Calculated properties

At the PBEsol level, Co2NiIn3 (C2/m) shows a V/N of 15.2 Å3/atom.
According to HSEsol+SOC, InGa2BP4 (Cm) has a V/N of 18.7 Å3/atom.
At the HSE06 level, ordered InAs0.25Sb0.75 (Pmm2) shows a V/N of 33.2 Å3/atom.
According to r2SCAN+SOC, BaCd2AgSi (I4mm) has a V/N of 24.8 Å3/atom.
According to r2SCAN, SnPb3Cl8 (Cm) has a V/N of 29.8 Å3/atom.
According to LDA, SrMg6Y (P4/mmm) has a V/N of 25.9 Å3/atom.
According to PBEsol, La4Ti2MgZnN2 (I4/mmm) has a V/N of 21.9 Å3/atom.
According to HSE06, AlCoRhNi (Pmmm) (remark: doubtful) has a V/N of 12.7 Å3/atom.
According to r2SCAN, KAs3 (I4/mcm) (remark: doubtful: it relaxed to a cell whose proportions differ from the given one's by over 8%) has a V/N of 34.2 Å3/atom.
At the PBEsol level, Cu2CdSiSe4 (Pmn21) (+3% uniaxial strain along [010]) shows a V/N of 22.2 Å3/atom.
At the vdW-DF-cx level, TiSn3C4 (R3m) shows a V/N of 15.6 Å3/atom.
At the MACE-MPA-0 (machine-learned potential) level, SiSe2 (Pa-3) shows a V/N of 20.3 Å3/atom. In experiments on SiSe2 (Ibam), the volume is 28.25 Å³/atom (diffraction).
At the HSE03 level, Sc2CuAuC (P4/mmm) (at 4 GPa) shows a V/N of 15.4 Å3/atom.
At the HSE06 level, Cu2CdSiSeTe3 (Cm) shows a V/N of 26.8 Å3/atom.
At the r2SCAN+D3(BJ) level, HfRuI6 (P-31m) (+1.5% biaxial strain in the (0001) plane) shows a V/N of 37.1 Å3/atom.
At the HSE06 level, BaAu2SiTe4 (I222) shows a V/N of 33.7 Å3/atom.
At the PBEsol level, PdCuGa2 (P4/mmm) shows a V/N of 13.8 Å3/atom.
At the PET-MAD-S 1.6 (machine-learned potential) level, Ba4P2O (Cmce) (+1% biaxial strain in the (001) plane) shows a V/N of 32.1 Å3/atom.
At the PET-OMAD-S (machine-learned potential) level, ordered Cd0.75Mg0.25Te (P-4m2) shows a V/N of 34.0 Å3/atom.
At the PET-OMAD-S (machine-learned potential) level, Ge5SSe3Te (I4mm) shows a V/N of 22.3 Å3/atom.
According to PBEsol, ZnAs (Pbca) has a V/N of 19.0 Å3/atom. Experiment gives it a volume of 19.49 Å³/atom (300 K, diffraction).
At the r2SCAN level, NaHf2N3 (P-3m1) (-0.5% biaxial strain in the (0001) plane) shows a V/N of 12.5 Å3/atom.
According to r2SCAN, NaO2Cl (Cmcm) has a V/N of 15.1 Å3/atom.
According to r2SCAN, CsVOBrCl3 (P1) has a V/N of 29.1 Å3/atom.